Computed values

Formula  Space group  System  Functional  Remark  Result  experiment
MnP-type cobalt monophosphide  -  (100) face, film 5.0 angstroms in thickness  LDA  -  average DOS within approximately ±0.2 eV of the Fermi level 0.852 states/eV per atom  -
SiS2  -  (110) film, about 10 Å thick, with Se for the outermost S  HSE06@PBE  -  electron affinity 3.88 eV  -
zinc-blende GeSi  F-43m  (110) face, H-terminated 9.9 Å slab  PET-OMat-S (machine-learned potential)  -  excess energy per unit surface area vs. the bulk and free H2 molecules 0.157 J/m2  -
GeN4Si2  P21/m  (010) face, film 7.4 angstroms in thickness  HSE06@PBE  -  calculated electronic band gap 2.34 eV  -
FePTe3  -  ultrathin sheet  PBE  -  electron affinity 4.65 eV  -
zinc-blende cadmium(II) telluride  -  neutral Va_Cd center, 32 atoms per supercell  PBE  -  avg. 1NN radial relaxation around the defect (+ outward, − inward) -0.236 Å; maximum host-atom displacement 0.236 Å  -
1T-hafnium disulphide  -  ultrathin sheet, 1L  LDA  -  orientationally averaged effective hole mass (harmonic average) 0.234 m0  -
hafnium zirconium titanium nitride (HfZr2TiN4)  R3m  neutral Va_Ti center, 32 atoms per supercell  PBEsol  -  average DOS within approximately ±0.4 eV of the Fermi level 0.292 states/eV per atom  -
CsCl-type caesium bromide  -  (110) face, film 15.0 angstroms in thickness  PBE+D3(BJ)  -  VBM depth below vacuum 5.15 eV  CsBr (Pm-3m): ionisation energy 7.29 eV (photoelectric threshold)
alpha-quartz SiO2  P3221  (0001) surface, 9.1 Å film  r2SCAN  -  calculated Eg (direct) 4.383 eV  bulk SiO2 (P42/mnm): optical gap 8.75 eV (single crystal, 290 K, optical absorption threshold)
iron trigallide  P42/mnm  Mn_Fe center, x_Mn = 25%  r2SCAN  doubtful  net spin magnetic moment per cell 1 Bohr magnetons; maximum atom-resolved spin moment 1.716 Bohr magnetons  -
ScAgSn  P31m  neutral Sn vacancy (next to 6 Ag and 3 Sc), 27-atom cell  PBEsol  -  average DOS within approximately ±0.4 eV of the Fermi level 0.406 states/eV per atom  -
1T-titanium(IV) selenide  -  ultrathin sheet, 1L  PBEsol  -  average DOS within approximately ±0.2 eV of the Fermi level 0.306 states/eV per atom  -
tungsten molybdenum nitride (WMoN2)  P3m1  -  WC  -  average DOS within approximately ±0.4 eV of the Fermi level 0.359 states/eV per atom  -
Al3PAsSb  P3m1  Se substituting for P, 1 in 4  LDA  doubtful: it includes the strain energy of another functional's geometry  substitution energy 0.36 eV  -
Si4C3Ge  Amm2  neutral Ge vacancy, 32-atom cell, from the pure elements  LAK  doubtful: it includes the strain energy of another functional's geometry  formation energy -1.29 eV  -
barium copper arsenide (BaCu2As2)  I4/mmm  (101) face, film 11.8 angstroms in thickness  optB88-vdW  -  electron work function 4.56 eV  -
BiS3Sc3Se2Te  -  ultrathin sheet  PBE  doubtful  VBM depth below vacuum 5.97 eV  -
strontium palladium arsenide (SrPd2As2)  I4/mmm  (100) face, film 6.5 angstroms in thickness  optB88-vdW  -  surface energy σ 0.93 J/m2  -
CHf4N5Nb2  P3m1  -  PBE  -  average DOS within approximately ±0.4 eV of the Fermi level 0.295 states/eV per atom  -
CO2V2  -  Fe_V center in a sheet, site fraction 1/8  PBEsol  -  unit-cell parameter a 3.060 Å; separation of the outermost nuclei along the surface normal 4.200 Å; mean distance between the dopant and its 4 nearest neighbours 1.894 Å; ΔA_atom/A_atom -0.228 %  -
manganese palladium germanide (MnPdGe)  P-62m  -  WC  -  total magnetic moment per atom 1.11 μB per atom  saturation moment per atom 1.167 μB (powder, 6 K, saturation magnetization)
Sr2Pd2In intermetallic  C2/c  Ag_Pd center, x_Ag = 25%  r2SCAN  -  average DOS within approximately ±0.4 eV of the Fermi level 0.481 states/eV per atom  -
gallium(II) telluride  R3m  -  PBE+D3(BJ)  -  unit-cell parameter a 4.081 Å; unit-cell parameter c 24.79 Å; ρ 5.499 g/cm3; avg. NN distance rNN 2.563 Å; mean interlayer spacing ⟨d⟩ 8.264 Å  GaTe (monoclinic, C2/m): density 5.44 g/cm³